Calculated properties

compound, space group, case, experimental value, functional, remark, result
orthorhombic plumbous oxide, "Pmn21, No. 31", on the lattice of SnO, "unstrained PbO (P4/nmm): smallest direct gap 2.84 eV (300 K, optical absorption)", DD-r2SCANH, -, computed minimum direct band gap 3.004 eV
GaNbO4, I41md, -, -, revPBE0, -, computed minimum direct band gap 4.255 eV
Si4Ge3Sn, Cm, -, -, HSE06, doubtful, computed minimum direct band gap 0.833 eV
tetragonal BiI2O2Sc, "P4mm, No. 99", -, -, HSE06+D3(BJ), -, computed minimum direct band gap 3.346 eV; G_Hill 24.97 GPa; Young's modulus (Voigt–Reuss–Hill average) 63.36 GPa; elastic constant C11 141.4 GPa; elastic constant C12 43.77 GPa; elastic constant C13 18.01 GPa
rhombohedral KTlPb2Cl6 (potassium thallium lead chloride), "R3, No. 146", +2% biaxial strain in the (10-10) plane, -, mBEEF, -, computed minimum direct band gap 3.527 eV
trigonal Ga3Ge2O14Pb3Sb, "P321, No. 150", -, -, HSE06, -, computed minimum direct band gap 4.081 eV
orthorhombic ordered Mg0.75Zn0.25O, "Cmmm, No. 65", -1% biaxial strain in the (001) plane, -, LDA, -, computed minimum direct band gap 3.749 eV
scheelite-type CaMoO4, I41/a, -, "band gap 3.87 eV (powder, optical band gap)", HSE06, -, computed minimum direct band gap 5.066 eV
MgCN2, P63/mmc, -2.4% uniaxial strain along [1-100], -, TASK, -, computed minimum direct band gap 5.506 eV
trigonal MgBeZnSe3 (magnesium beryllium zinc selenide), "P3m1, No. 156", +1.2% shear strain between [1-100] and [0001], -, N12, -, computed minimum direct band gap 2.159 eV
monoclinic Ga2Li2SSe3, "C2, No. 5", -, -, GGA-PBEsol, -, computed minimum direct band gap 2.294 eV
tetragonal lanthanum orthovanadate, "I41/a, No. 88", at 1.5 GPa, -, HSE06, -, computed minimum direct band gap 4.814 eV